SbAlPAs (Pmm2, no. 25), at 1 gigapascals
functional: revTPSS
D(E) averaged from about 0.2 eV below to about 0.2 eV above EF: 0.287 states/eV per atom
Fermi velocity averaged over the Fermi surface: 5.739 10⁵ m/s

HfTaC2 (R-3m, no. 166)
functional: revPBE
D(E) averaged from about 0.2 eV below to about 0.2 eV above EF: 0.285 states/eV per atom
Fermi velocity averaged over the Fermi surface: 7.435 10⁵ m/s

FeB-type TiSi, +1% uniaxial strain parallel to [010]
functional: WC
D(E) averaged from about 0.2 eV below to about 0.2 eV above EF: 0.291 states/eV per atom

Cd2SeTe (R-3m, no. 166)
functional: PW91
D(E) averaged from about 0.2 eV below to about 0.2 eV above EF: 0.304 states/eV per atom
Fermi velocity averaged over the Fermi surface: 4.308 10⁵ m/s

NaSb (P4/mmm)
functional: PBE
remark: doubtful
D(E) averaged from about 0.2 eV below to about 0.2 eV above EF: 0.363 states/eV per atom

Au2InAs (Pmn21), on the lattice of Pt2InAs
functional: LDA
D(E) averaged from about 0.2 eV below to about 0.2 eV above EF: 0.305 states/eV per atom

Fe2PtNi (P3m1, no. 156)
functional: PBEsol
remark: doubtful
D(E) averaged from about 0.2 eV below to about 0.2 eV above EF: 1.016 states/eV per atom
Fermi velocity averaged over the Fermi surface: 2.853 10⁵ m/s
spin polarization near the Fermi level: -63.70 %
highest spin magnetic moment among all atomic sites: 2.706 μB

rocksalt TiN
functional: RPBE
D(E) averaged from about 0.2 eV below to about 0.2 eV above EF: 0.439 states/eV per atom
Fermi velocity averaged over the Fermi surface: 6.843 10⁵ m/s
Hill-averaged shear modulus GH: 177.8 GPa
Young's modulus (Voigt–Reuss–Hill average): 434.9 GPa
elastic stiffness constant C11: 541.8 GPa
elastic stiffness constant C12: 121.9 GPa
measured: shear modulus = 173 GPa (Brillouin scattering), Young's modulus = 440 GPa, C11 = 625 GPa (cubic), C12 = 165 GPa (cubic)

B2 LaZn
functional: PBE
D(E) averaged from about 0.2 eV below to about 0.2 eV above EF: 1.069 states/eV per atom
Fermi velocity averaged over the Fermi surface: 4.009 10⁵ m/s

Ti3Mo2Cu5 (P3m1, no. 156)
functional: AM05
D(E) averaged from about 0.2 eV below to about 0.2 eV above EF: 0.987 states/eV per atom

L10 NiFe (P4/mmm), +1.5% uniaxial strain along [100]
functional: optB88-vdW
D(E) averaged from about 0.2 eV below to about 0.2 eV above EF: 0.636 states/eV per atom
Fermi velocity averaged over the Fermi surface: 4.684 10⁵ m/s
spin polarization near the Fermi level: -47.03 %
highest spin magnetic moment among all atomic sites: 2.586 μB
energy difference ΔE with respect to the unstrained lattice: 1.733 meV per atom
uniaxial stress (tension positive): 3.016 GPa
measured: unstrained NiFe (alloy, Fm-3m): ordered moment = 2.6 μB (for Fe, neutron diffuse scattering)

Au3Cu3Sn2 (Amm2, no. 38), applied [010]–[100] shear of +1.5%
functional: PBEsol
D(E) averaged from about 0.2 eV below to about 0.2 eV above EF: 0.272 states/eV per atom
energy difference ΔE with respect to the unstrained lattice: 0.433 meV per atom
shear stress: 0.525 GPa

TiNiGe2 (Pmn2_1, no. 31), -0.75% equibiaxial strain in (001)
functional: r2SCAN
D(E) averaged from about 0.2 eV below to about 0.2 eV above EF: 0.440 states/eV per atom
energy difference ΔE with respect to the unstrained lattice: 1.530 meV per atom
average in-plane normal stress (+ tensile, − compressive): -1.873 GPa

PbSi3C2Ge2 (Cmm2, no. 35), -1% uniaxial strain parallel to [001]
functional: LAK
D(E) averaged from about 0.2 eV below to about 0.2 eV above EF: 0.252 states/eV per atom

ScTaIn2As2 (F222, no. 22), (001) biaxial strain, ε∥ = +2.25%, ε⊥ = 0
functional: PW91
D(E) averaged from about 0.2 eV below to about 0.2 eV above EF: 0.570 states/eV per atom
energy difference ΔE with respect to the unstrained lattice: 12.08 meV per atom
average in-plane normal stress (+ tensile, − compressive): 4.025 GPa

TiNiAl2 (I4/mmm, no. 139)
functional: BLYP
D(E) averaged from about 0.2 eV below to about 0.2 eV above EF: 1.028 states/eV per atom
Fermi velocity averaged over the Fermi surface: 2.218 10⁵ m/s
spin polarization near the Fermi level: 18.09 %
highest spin magnetic moment among all atomic sites: 0.881 μB